Li$_{6}$ZrSn [Amm2, No. 38] by r2SCAN+rVV10 → V/N 19.6 Å³ per atom
AgCuAl2S4 [I-42m] by PET-OMat-S+D3(BJ) (machine-learned potential) → V/N 19.3 Å³ per atom
ordered Zn$_{0.5}$Hg$_{0.5}$SnAs$_{2}$ [I-4, No. 82] by r2SCAN → V/N 26.9 Å³ per atom
ZnIn$_{2}$ZrN$_{4}$ [I-4, No. 82] by PBEsol0 → V/N 14.2 Å³ per atom
WO3 [Pbcn], -0.5% uniaxial strain along [100] by HSE06 (remark: doubtful: the cells may differ in a second way, such as a distortion that only some of them made, so their differences needn't come from the stated change) → V/N 13.9 Å³ per atom [observed: unstrained WO3 (P21/c): volume 13.22 Å³/atom (diffraction)]
ordered Mg$_{0.8}$Cd$_{0.2}$Te [I-4m2, No. 119] by r2SCAN → V/N 34.0 Å³ per atom
LaYO$_{2}$ [R-3m, No. 166], external pressure of 4.5 GPa by GAM → V/N 20.4 Å³ per atom
Ta$_{2}$P [P-62m, No. 189] by PBEsol → V/N 15.3 Å³ per atom
rutile SnO2 [P42/mnm] by optB88-vdW → V/N 12.5 Å³ per atom [observed: volume 11.91 Å³/atom (diffraction)]
Al$_{3}$PAs$_{2}$ [I-4m2, No. 119], external pressure of 1 GPa by PBEsol+D3(BJ) → V/N 21.3 Å³ per atom
InGaZnO$_{4}$ [R3m, No. 160], external pressure of 5 GPa by r2SCAN+D3(BJ)-ATM → V/N 11.3 Å³ per atom
Zn3Sn3Sb5P [Cm] by PBEsol (remark: doubtful: it relaxed to a cell whose proportions differ from the given one's by over 8%) → V/N 29.2 Å³ per atom
W$_{5}$Mo$_{4}$ [I4/mmm, No. 139], biaxial ε$_{∥}$ = -3%, (100) plane by r2SCAN → V/N 15.2 Å³ per atom
Ti3C2Ge [P63/mmc], -0.8% biaxial strain in the (0001) plane by SevenNet-l3i5 (machine-learned potential) → V/N 12.3 Å³ per atom
AlNbO4 [Cmmm] by r2SCAN → V/N 10.3 Å³ per atom
CrRh4CuGa2 [P4/mmm], at 10 GPa by PBEsol → V/N 12.6 Å³ per atom
CuAl2-type Ta$_{2}$Ni [I4/mcm, No. 140], biaxial ε$_{∥}$ = +2%, (100) plane by SevenNet-l3i5 (machine-learned potential) → V/N 15.9 Å³ per atom [observed: unstrained Ta2Ni (I4/mcm): volume 15.69 Å³/atom (diffraction)]
ordered BaYAgS$_{2}$Te$_{0.5}$Se$_{0.5}$ [Amm2, No. 38] by r2SCAN → V/N 27.2 Å³ per atom
Zr$_{2}$PdZn$_{3}$In$_{2}$ [P-4m2, No. 115] by PBEsol → V/N 17.5 Å³ per atom
anatase TiO2 [I41/amd] by r2SCAN+D3(BJ) → V/N 11.4 Å³ per atom [observed: volume 11.35 Å³/atom (298 K, diffraction)]
CSi3 [P-6m2], +2.25% biaxial strain in the (0001) plane by HSE06 → V/N 15.3 Å³ per atom
Pt2NiGa [P4/mmm] by optB88-vdW → V/N 14.2 Å³ per atom
Sr2STe [R3m] by PBEsol → V/N 31.4 Å³ per atom
AlGaSSe$_{2}$ [Cc, No. 9] by MACE-MPA-0 (machine-learned potential) → V/N 28.3 Å³ per atom